First-principles data

With HSE06+D3(BJ), we obtain for an atomically thin sheet of AlPSe₃ (#146) (1 layer thick) (remark: doubtful: it includes the strain energy of another functional's geometry) an E_form of -0.3 eV per atom.

With HSEsol, we obtain for a thin film exposing the (110) face of CoGaGe (thickness t ≈ 10 Å (ordered-cell indices), Ni substitution at the outermost Co sites) a vacuum work function of 4.8 eV.

Calculations on a (001) slab of Ag₂Pt₃ (#139) (thickness t = 10.1 Å) with DFT (r2SCAN) yield a vacuum work function of 4.3 eV.

With DFT-PBEsol, we obtain for neutral Te on the Ge site (Te(Ge)) (site 1 of 4) in Cu₂GeTe₃ (#1) (24-atom cell, μ_i = μ_i(pure element)) an E_form of 1.1 eV.

With DFT-PBEsol, we obtain for a Te atom occupying a Se lattice site (Te(Se)) in N₂SeTh₂ (#164) (1 in every 6 substituted) a substitution energy E_sub of 1.2 eV.

Calculations on F₇GaRbSc (#38) with hybrid DFT (HSE06) yield an electron band mass of 0.63 m_0.

Calculations on a Br atom occupying a Te lattice site (Br(Te)) (site 3 of 6) in ordered W₀.₅Mo₀.₅S₀.₅Te₁.₅ (#6) (1 in every 12 substituted) with DFT (LDA) yield a density of states within about 0.4 eV of the Fermi energy of 0.352 states/eV per atom.

Calculations on cubic CoSe2 (Pa-3) with DFT-PBEsol yield a mean atomic volume of 16 A^3/atom. When it is measured, the volume is 16.76 Å³/atom (diffraction).

Calculations on a neutral Se vacancy in Ca2Mn2O2SSe (P1) (32-atom cell) with hybrid DFT (HSE06) yield an average displacement of first-nearest-neighbor atoms away from the defect site of -0.409 angstrom and a largest atomic shift in the host crystal of 0.442 angstrom.

Calculations on Ir2ZnGa (P4/mmm) with TM yield a density of states within about 0.2 eV of the Fermi energy of 0.214 states/eV per atom and a mean Fermi speed of 10.03 10⁵ m/s.

Calculations on a Bi atom occupying a S lattice site (Bi(S)) in KLiS (#194) (1 in every 8 substituted) with DD-PBE0 yield a computed largest energy gap near the Fermi level of 1.851 eV, a computed E_LUMO − E_HOMO of 0.000 eV, a total spin magnetic moment of the cell of 1 Bohr magnetons and a largest local magnetic moment (spin contribution) of 0.383 Bohr magnetons.

With rVV10, we obtain for neutral interstitial Sb (Sbᵢ) in Sb₃Se₂ (#166) (35 atoms/cell) a density of states within about 0.4 eV of the Fermi energy of 0.420 states/eV per atom.

Calculations on neutral interstitial He (Heᵢ) in MnO₈Rh₂Te (#10) (24-atom cell, μ_i = μ_i(pure element)) with BEEF-vdW (remark: doubtful: it includes the strain energy of another functional's geometry) yield an E_form of 1.9 eV.

Calculations on the neutral Nb vacancy (V(Nb)) (7-fold site) in Nb₅Si₄ (#193) (36 atoms/cell) with DFT-PBEsol yield a density of states within about 0.4 eV of the Fermi energy of 0.515 states/eV per atom.

Calculations on GeNb₄Se₈ (#12) with rVV10 yield a mean atomic volume of 23 A^3/atom.

With PBEsol+SOC, we obtain for orthorhombic CuGeO₃ (remark: not the ground state) a computed E_LUMO − E_HOMO of 0.000 eV.

With PET-MAD-S 1.6 (machine-learned potential), we obtain for ordered Cs₀.₅Rb₀.₅AuS₂ (#83) a bulk modulus B of 28 GPa.

Calculations on Ga substituting for Zn (site 2 of 3) in CdZnSSe (Pmm2) (1 in 6) with DFT-PBEsol yield a substitution energy E_sub of 1.2 eV.

With DFT-PBEsol, we obtain for TaTi₃V₆W₂ (#160) a mean atomic volume of 15 A^3/atom.

Calculations on a neutral B interstitial in WPdNi2Ge2 (P4mm) (24-atom cell) with DFT (r2SCAN) yield a largest atomic shift in the host crystal of 0.308 angstrom.

With DFT-PBEsol, we obtain for Ba₄CuZn (#123) a lowest optical-branch frequency at the BZ center (negative for an imaginary mode) of 24.45 1/cm.

With DFT-PBEsol, we obtain for Ge₂Rh₄Zn (#123) a density of states within about 0.4 eV of the Fermi energy of 0.360 states/eV per atom.

With DFT-PBEsol, we obtain for a (111) slab of Ba₆PdSr₂ (#225) (thickness t = 21.6 Å) a computed electronic band gap of 0.0 eV.

Calculations on the (110) surface of Ir5Pt (P4/mmm) (5.8 Å film) with DFT (r2SCAN) yield a vacuum work function of 5.5 eV.

With DFT-PBEsol, we obtain for Co substituting for Ni in NiZrGeAs (P4/nmm) (1 in 8) a density of states within about 0.4 eV of the Fermi energy of 0.566 states/eV per atom, a spin polarisation of the electronic states near the Fermi level of -9.61 %, a total spin magnetic moment of the cell of 2.736 Bohr magnetons and a largest local magnetic moment (spin contribution) of 1.063 Bohr magnetons.

With DFT-PBEsol, we obtain for P₄Ti (#65) an elastic Debye temperature θ_D of 573.2 K.

Calculations on a Br atom occupying a N lattice site (Br(N)) (site 1 of 2) in wurtzite-derived N₂SiZn (doped with 12.5% bromine) with DD-RSH-CAM (remark: doubtful: the cells may differ in a second way, such as a distortion that only some of them made, so their differences needn't come from the stated change) yield a computed largest energy gap near the Fermi level of 2.373 eV and a computed E_LUMO − E_HOMO of 2.373 eV.

Calculations on CaAg2Ga (R-3m) with DFT (r2SCAN) yield a mean atomic volume of 22 A^3/atom.

With MVS, we obtain for a neutral C interstitial in Ca8As5Se (I-4) (28-atom cell) a density of states within about 0.4 eV of the Fermi energy of 0.160 states/eV per atom.

Calculations on Si substituting for Sb in Zr6VSb2 (P31m) (1 in 6) with hybrid DFT (HSE06) yield a density of states within about 0.4 eV of the Fermi energy of 0.620 states/eV per atom.

With DFT (LDA), we obtain for a neutral Ga vacancy (13-fold site) in BaIr2PdGa4 (R-3m) (32-atom cell) a density of states within about 0.4 eV of the Fermi energy of 0.448 states/eV per atom.

Calculations on an O atom occupying a S lattice site (O(S)) in Li₆S₂Se (#12) (1 in every 8 substituted) with OFR2 (remark: doubtful: it includes the strain energy of another functional's geometry) yield a substitution energy E_sub of -0.1 eV.